Simulation summary

compound & symmetry & system & functional & remark & computed band gap [eV] & measured \\
\hline
ErSCl & Pmmn & sheet, 1 layer & rVV10 & - & 0.3 & - \\
Al2Se3 & P3m1 & sheet, 2 layers & sX-LDA & doubtful: the gap is so narrow that the bands may be crossed or inverted & 0.1 & bulk Al2Se3 (defect wurtzite, P63mc): band gap = 3.1 eV (300 K) \\
Mg5Au3 & I4/mcm & (100) surface, 10.6 Å film & DFT-PBEsol & - & 0.0 & - \\
AuBiSbF$_{12}$ & P1 & - & rev-vdW-DF2 & - & 0.0 & - \\
(110)-oriented Mg$_4$ZnSn$_3$ surface & P4/mmm & 9.1 Å film & HISS & - & 0.0 & - \\
(001)-oriented ZrTiAg surface & P4/nmm & 9.3 Å film & DFT (LDA) & - & 0.0 & - \\
CsK3Sc2In2O8 & C2/m & - & DFT-HSE06 & - & 4.2 & - \\
TaPt & Pmma & (110) surface, 8.7 Å film & v2-sregTM & - & 0.0 & bulk TaPt (phase not stated): band gap = 0 eV (a metal, no gap) \\
(101)-oriented Ta$_5$W surface & P4/mmm & 12.4 Å film & DFT-HSE06 & - & 0.0 & - \\
WMo$_2$S$_4$Te$_2$ & Cm & 2D sheet, 1 layer & HISS+SOC & - & 1.8 & - \\
Sc4IrCuAuIn & P2/m & - & r2SCAN+SOC & - & 0.0 & - \\
RhSbS3 & P21/m & sheet, 3 layers & HISS & - & 1.1 & - \\
(110)-oriented ordered In$_{0.5}$Al$_{0.5}$P surface & I-42d & 8.0 Å film & DFT-PBEsol & - & 1.4 & In0.5Al0.5P (alloy, F-43m): smallest direct gap = 2.69 eV (film, 5 K) \\
stannite Cu$_2$HgSiTe$_4$ & - & - & vdW-DF2 & - & 0.0 & - \\
(001)-oriented YSc$_2$N$_3$ surface & P4/nmm & 13.8 Å film & DFT-r2SCAN & - & 0.4 & - \\
Zr$_4$Nb$_2$Fe$_3$Zn$_3$ & C2/m & - & mTASK & - & 0.0 & - \\
(10-10)-oriented Ta$_4$W$_5$ surface & P-3m1 & 11.7 Å film & DFT-HSE06 & - & 0.0 & - \\
monoclinic Rh2PdPtO4 & P2/m, No. 10 & - & DFT-r2SCAN & - & 0.0 & - \\
IrRhZnSn & - & thin (110)-oriented layer, about 9 Å thick, with Pt for the outermost Ir & DFT-HSE06 & - & 0.0 & - \\
Mg2CdZn2S5 & I-4m2 & (100) surface, 5.9 Å film & DFT-HSE06 & - & 3.4 & - \\
YCoAl2 & - & (001) film, about 14 Å thick, with Ge for the outermost Al & DFT-PBEsol & - & 0.0 & - \\
(11-20)-oriented SrAg$_2$Zn surface & R-3m & 6.8 Å film & DFT-HSE06 & - & 0.0 & - \\
lithium orthotantalate (Li$_3$TaO$_4$) & C2/m & (010) surface plane, 7.6 Å film & DFT-HSE06 & - & 3.5 & bulk Li3TaO4 (alloy, Fm-3m): band gap = 4.65 eV \\
(100)-oriented SrPt$_2$ZnGe surface & I-4m2 & 10.8 Å film & DFT-PBEsol & - & 0.0 & - \\